First-principles data

compound, space group, case, functional, remark, result, experiment
YTeCl, P4/nmm, -, vdW-DF2, without LO-TO splitting, ω_max(Γ) 253 1/cm, -
W₂S₃Te, P3m1, uniaxial [112̄0] strain of -2%, r2SCAN+D3(BJ), -, energy difference ΔE with respect to the unstrained lattice 5.609 meV atom⁻¹; axial stress under uniaxial loading (tensile positive) -4.696 GPa, -
AlCuHf₂, Amm2, -, HSE06, -, volume per atom 18.3 Å³/atom, -
Hf₂MgC, P6₃/mmc, -, MACE-MPA-0 (machine-learned potential), without LO-TO splitting, ω_max(Γ) 432 1/cm, -
MgHg5Se2Te4, Cm, at 2 GPa, HISS, -, volume per atom 31.1 Å³/atom, -
AlHg₂LiSe₄, I4̄, -, optB88-vdW, -, formation energy from the elements -0.76 eV/atom, -
Ag₂SrSiS₃Se, P1, -, r2SCAN0+SOC, -, volume per atom 22.7 Å³/atom, -
CaY2TiO6, R3, on the lattice of CaIn2TiO6, r²SCAN, -, ε(0) 15.9, -
InAl3P2SbAs, Cm, -, AM05, -, CBM effective mass 0.23 mₑ, -
MnBaAs, P4/nmm, -, vdW-DF-C09, -, volume per atom 25.2 Å³/atom, -
Ga₂AgSc, P4/mmm, -, MACE-MPA-0 (machine-learned potential), -, formation energy from the elements -0.40 eV/atom, -
Pd2NiSn4, R-3m, -, rMS-RPBEl, doubtful: it includes the strain energy of another functional's geometry, formation energy from the elements -0.41 eV/atom, -
Co2RuSi2, I4/mmm, -, r²SCAN, without LO-TO splitting, ω_max(Γ) 534 1/cm, -
Ti₃WCN, Amm2, -, optB88-vdW, -, volume per atom 12.6 Å³/atom, -
Ni₅Cr, P6̄2m, -, r²SCAN, -, formation energy from the elements 0.06 eV/atom, -
Hf2Ga, I4/mmm, -, r²SCAN, -, ρλ figure of merit for basal-plane transport 12.95 10⁻¹⁶ Ω m²; ρλ along the c-axis 47.01 10⁻¹⁶ Ω m², -
RuAl₂, P4/mmm, -, r2SCAN-L, -, calculated Eg 0.00 eV, "RuAl2 (Fddd): band gap 0.3 eV (polycrystal, 95% dense, Arrhenius fit of resistivity above 500 K)"
In₂SnS₂Te₂, R3m, -, GGA-PBEsol, -, DOS within ~0.2 eV of EF 0.297 states/eV per atom, -
SrRu2GeAs, I4mm, +2% biaxial strain in the (001) plane, GGA-PBEsol, -, min. optical phonon freq. at Γ (imag. as negative) 114.6 1/cm, -
CdI2-type SiS2, P-3m1, "+2.25% uniaxial strain along [11-20], other dimensions held", PET-OMAD-S+D3(BJ) (machine-learned potential), without LO-TO splitting, ω_max(Γ) 568 1/cm, "unstrained SiS2 (bulk chain structure of edge-sharing tetrahedra, Ibam): highest zone-centre phonon 630 cm⁻¹ (Raman)"
Ga₃In₂N₃As₂, R3m, -, MACE-MPA-0 (machine-learned potential), -, volume per atom 17.8 Å³/atom, -
Ru₄Ti, I4/m, -, HSE06, -, calculated Eg 0.00 eV, -
IrMo, P4/mmm, -, GGA-PBEsol, without LO-TO splitting, ω_max(Γ) 170 1/cm, -
NiV₅, P2/m, biaxially strained by +1.5% in the (001) plane, r2SCAN+rVV10, -, volume per atom 12.8 Å³/atom, -
CdMg₂BeTe₄, Cm, -, PET-OMAD-S (machine-learned potential), -, "speed of sound (shear waves, polycrystal) 1.798 km s⁻¹; elastic-constant Debye temperature TD 192.4 K", -
SrFe2SiP, I4mm, -, MACE-MPA-0 (machine-learned potential), -, incompressibility 88 GPa, -
Cu₂AgPSe₄, I4̄2m, -, r²SCAN, -, min. optical phonon freq. at Γ (imag. as negative) 20.60 1/cm, -
TiSi₄TaC₆, P3m1, biaxially strained by +1.2% in the (101̄0) plane, GGA-PBEsol, doubtful, electron-phonon resistivity at 300 K 154.8 μΩ-cm, -
Hf3Ti3In2, C222, -, r²SCAN, -, Γ-point frequency of the computational cell's topmost phonon branch 244.6 1/cm; mixing energy relative to Ti₃In and Hf₃In in the I4/mmm structure 23.19 meV atom⁻¹, -
WNiB₂, Pm, -, PET-OMat-S (machine-learned potential), -, volume per atom 9.5 Å³/atom, -
WRbCs₂O₃F₃, R3, -, GGA-PBEsol, "doubtful: the cells may differ in a second way, such as a distortion that only some of them made, so their differences needn't come from the stated change", calculated density 5.367 g/cc; lattice constant a 6.499 angstrom; lattice parameter c 16.24 angstrom, -
KNaCdSiS2Se2, P1, -, GGA-PBEsol, -, hole effective mass (harmonic mean over directions) 0.881 mₑ, -